formula	symmetry	system	method	bulk modulus [GPa]	measured
trigonal GeSSe	#156	-	PBE+D3(BJ)	40	-
GeSi11	Cm	-	Tersoff (force field)	96	-
monoclinic AlGaS₃	#8	-	MACE-MPA-0 (machine-learned potential)	71	-
orthorhombic ordered InSe₀.₅S₀.₅	#31	-	MACE-MPA-0 (machine-learned potential)	20	-
monoclinic AlInO₃	#8	-	SevenNet-l3i5+D3(BJ) (machine-learned potential)	113	-
tetragonal Hg₃STe₂	#119	-	Stillinger-Weber (force field)	49	-
cubic Zr₄C₃N	#221	on the lattice of Ti4C3N	PBEsol	605	-
monoclinic GaSc₆YN₈	#12	-	PET-OMat-S (machine-learned potential)	185	-
rhombohedral Ga₂BiScO₆	#146	-	SevenNet-0+D3(BJ) (machine-learned potential)	143	-
rhombohedral InBNP	#160	-	SevenNet-l3i5+D3(BJ) (machine-learned potential)	150	-
triclinic Ta₄O₅S₅	#2	-	SevenNet-0 (machine-learned potential)	40	-
Li2AgBi	Fm-3m	on the lattice of Li2AgSn	PET-OMAD-S (machine-learned potential)	62	-
TaNb3N4	C2	-	MACE-MPA-0 (machine-learned potential)	352	-
cubic NbPbO₃	#221	on the lattice of BaNbO3	r2SCAN	170	-
CsCl-type RuAl	-	-	PBEsol	221	bulk modulus 208 GPa
trigonal In₄Te₂SeS	#156	-	LDA	30	-
cubic tungsten trioxide (WO₃)	#221	-	PBE	232	WO3 (P21/c): bulk modulus 27 GPa
orthorhombic W₂TeO₉	#65	-	PET-OMat-S (machine-learned potential)	201	-
Co4Ti3Al	Im-3m	-	MACE-MPA-0 (machine-learned potential)	165	-
trigonal Be₂MgP₂	#164	-	rSCAN	95	-
monoclinic GaInCu₂O₄	#10	-	PBEsol	148	-
cubic vanadium nitride	-	-	PBE	316	VN (Fm-3m): bulk modulus 268 GPa (single crystal, film, Voigt-Reuss-Hill average of measured single-crystal elastic constants)
trigonal Bi₂Mg₂Ca	#164	on the lattice of CaMg2Sb2	PET-OMat-S (machine-learned potential)	45	unstrained Bi2Mg2Ca (P-3m1): bulk modulus 37 GPa (synchrotron XRD in a diamond anvil cell)
cubic ordered In₀.₇₅Ga₀.₂₅N	#215	-	r2SCAN+rVV10	161	-